DFT results

At the r2SCAN+D3(BJ) level, orthorhombic tridymite (SiO2) (C2221) (at 1.5 GPa) shows a cell volume per atom of 13.5 Å³/atom. In experiments on SiO2 (C2221) at ambient pressure, the volume is 15.08 Å³/atom (diffraction).

At the DFT (PBEsol) level, CaPd2AsP3 (Imm2) (+2.4% biaxial strain in the (001) plane) shows a cell volume per atom of 20.1 Å³/atom.

According to PET-MAD-S 1.6 (machine-learned potential), ordered KIBr0.5Cl0.5 (P1) has a cell volume per atom of 39.5 Å³/atom.

At the HSE06 hybrid DFT level, ZnPd5As (P4/mmm) shows a cell volume per atom of 15.4 Å³/atom.

According to optB88-vdW, Ti4C2SbAs (P-6m2) has a cell volume per atom of 14.3 Å³/atom.

At the PET-MAD-S 1.6 (machine-learned potential) level, Zr3C2 (P-3m1) shows a cell volume per atom of 16.0 Å³/atom.

At the PET-OMAD-S (machine-learned potential) level, NiPt3Si8 (Pm-3m) shows a cell volume per atom of 15.2 Å³/atom.

At the DFT (PBEsol) level, CuTe2S (Cm) shows a cell volume per atom of 22.7 Å³/atom.

According to MACE-MPA-0 (machine-learned potential), Y2LuGaO (P4/mmm) (at 15 GPa) has a cell volume per atom of 18.0 Å³/atom.

According to MS-B86bl, RbKSe (P42/mmc) has a cell volume per atom of 43.8 Å³/atom.

According to PET-OMat-S (machine-learned potential), Co2VSi3 (P-4m2) has a cell volume per atom of 13.1 Å³/atom.

According to SevenNet-0 (machine-learned potential), α-tungsten carbide (+2.4% uniaxial strain along [0001]) has a cell volume per atom of 10.7 Å³/atom. Measurements on unstrained WC (P-6m2) find a volume of 10.38 Å³/atom (300 K, diffraction).

According to r2SCAN+D3(BJ), ordered Cs0.5Rb0.25K0.25H (Cmmm) has a cell volume per atom of 28.4 Å³/atom.

According to r2SCAN meta-GGA, InAl3P3Bi (P3m1) (at 1.5 GPa) has a cell volume per atom of 23.9 Å³/atom.

According to HSE06 hybrid DFT, Bi4Se3O4 (Amm2) (-1.2% biaxial strain in the (010) plane) has a cell volume per atom of 19.4 Å³/atom.

At the SevenNet-l3i5+D3(BJ) (machine-learned potential) level, ordered HfTe0.5Se0.5S4 (P-1) shows a cell volume per atom of 21.1 Å³/atom.